* C18H12N2S2 [P-1]: HSE06+D3(BJ) computed Eg 1.0 eV
* ZnHgAs2P2 [P1], C2 order with 67% unlike pairs: PBEsol mean atomic volume 21 Å3/atom
* CH7P7O4 [Pc], +2% biaxial (100) strain at constant perpendicular cell length: r2SCAN+D3(BJ) total energy per atom referenced to zero strain 1.122 meV per atom, mean in-plane stress σ∥ (positive = tensile) 0.579 GPa
* CsMg4N2As [P4/mmm]: PET-MAD-S 1.6 (machine-learned potential) mean atomic volume 20 Å3/atom
* BaMg2LaFe intermetallic [P4/mmm]: N12-SX computed Eg 0.0 eV
* titanium platinum nickel silicide (Ti2PtNiSi2) [R3m], +1.2% strain applied along the [11-20] axis: PET-OMat-S+D3(BJ) (machine-learned potential) mean atomic volume 15 Å3/atom
* TiIr [P4/mmm], -2.4% uniaxial strain along [001], other dimensions held: LDA density of states within about 0.2 eV of the Fermi energy 0.996 states/eV per atom, mean magnitude of the group velocity on the Fermi surface 4.222 10⁵ m/s
* Ni7AgCuSn3 intermetallic [Imm2]: HSE06 density of states within about 0.4 eV of the Fermi energy 0.409 states/eV per atom
* Zn3Pb5Se4Te4 [Cm]: TPSS directionally averaged hole effective mass (harmonic mean) 0.532 m0
* ZrAgGe2 [P4/nmm]: HSE06 (remark: without LO-TO splitting) ω_max(Γ) 224 cm^-1
* C10H6Cl2N2S2 [P-1], pressurized to 3 GPa: r2SCAN+D3(BJ) computed Eg 2.3 eV
* chrysene (C18H12), pressurized to 1.5 GPa: SCC-DFTB+LJ (tight binding) computed Eg (direct) 2.844 eV [experiment: C18H12 (C2/c) at ambient pressure: optical gap = 3.3 eV (20 K, transmission EELS)]
* AgCNTe [Pnnm]: r2SCAN mass density 4.215 g/cc, mean nearest-neighbour distance 1.650 angstrom, unit-cell edge length a 7.672 angstrom, cell length b 11.53 angstrom, unit-cell edge length c 4.658 angstrom, avg. 1NN shell distance (Te site) 2.035 angstrom
* MgPd2Ag intermetallic [F-43m]: PBEsol mean atomic volume 16 Å3/atom
* TaNb5C3S6 [Cm]: BEEF-vdW formation energy -1.0 eV per atom
* Cd5Hg2STe6 [Cm], (001) plane strained biaxially by +2.4%: HSE06 computed Eg 0.9 eV
* LaB4C4 [P-6m2]: MS1 mean atomic volume 13 Å3/atom
* KSbF6 [R-3]: HISS computed Eg (direct) 9.117 eV, directionally averaged hole effective mass (harmonic mean) 5.357 m0, shear modulus (VRH average) 5.46 GPa, Hill-averaged Young's modulus 14.29 GPa, C11 22.52 GPa, C12 11.80 GPa
* TiWO5 [Cm]: r2SCAN directionally averaged hole effective mass (harmonic mean) 2.272 m0
* Zr2PtNi3In2 intermetallic [P-4m2]: r2SCAN density of states within about 0.2 eV of the Fermi energy 0.697 states/eV per atom
* HfSTe [P2/m]: optB88-vdW (remark: doubtful: it includes the strain energy of another functional's geometry) relative total energy (R-3m phase taken as zero) -3.93 meV per atom
* tin carbide (SnC) [R3m]: PET-OMat-S (machine-learned potential) mean atomic volume 16 Å3/atom
* sodium scandium telluride (NaScTe2) [R-3m]: LDA formation energy -1.2 eV per atom
* Sr3Cu2Fe2O5S2 [I4/mmm], (001) plane strained biaxially by -1%: r2SCAN density of states within about 0.4 eV of the Fermi energy 0.223 states/eV per atom, spin polarization near EF -49.07 %, highest spin moment of any atom 3.940 Bohr magnetons, total energy per atom referenced to zero strain 2.455 meV per atom, mean in-plane stress σ∥ (positive = tensile) -2.446 GPa
* sodium tin trichloride (NaSnCl3) [Pm]: SOGGA directionally averaged hole effective mass (harmonic mean) 1.442 m0
* iridium silicide (IrSi2) [Fm-3m]: vdW-DF2 C44 21.39 GPa, Poisson's ratio (Voigt–Reuss–Hill average) 0.434, longitudinal sound speed in the polycrystalline material 4.435 km s⁻¹, transverse wave speed cT in a polycrystalline solid 1.516 km s⁻¹, elastic Debye temperature θD 200.0 K
* indium gallium aluminum arsenide (InGa2AlAs4) [P-42m]: HSEsol mean atomic volume 24 Å3/atom
* Zr2Zn3Al3 intermetallic [Pmmm], (100) plane strained biaxially by +0.75%: PET-MAD-S 1.6 (machine-learned potential) total energy per atom referenced to zero strain 0.979 meV per atom, mean in-plane stress σ∥ (positive = tensile) 1.211 GPa
* vanadium digermanide (VGe2) [Pnma]: SOGGA (remark: doubtful: it includes the strain energy of another functional's geometry) formation energy -0.3 eV per atom
* Ba3Ag3Cd2GaGe6 [F222]: r2SCAN mass density 6.888 g/cc, mean nearest-neighbour distance 2.810 angstrom, unit-cell edge length a 6.538 angstrom, cell length b 11.03 angstrom, unit-cell edge length c 19.60 angstrom, average distance from the Ga site to its 4 nearest neighbors 2.675 angstrom
* MgHg3S4 [R3m]: PET-MAD-S 1.6 (machine-learned potential) lowest q = 0 optical phonon frequency ν_opt (minus sign if imaginary) 20.41 cm^-1
* RbCuGeF6 [P312]: HSE06 formation energy -2.4 eV per atom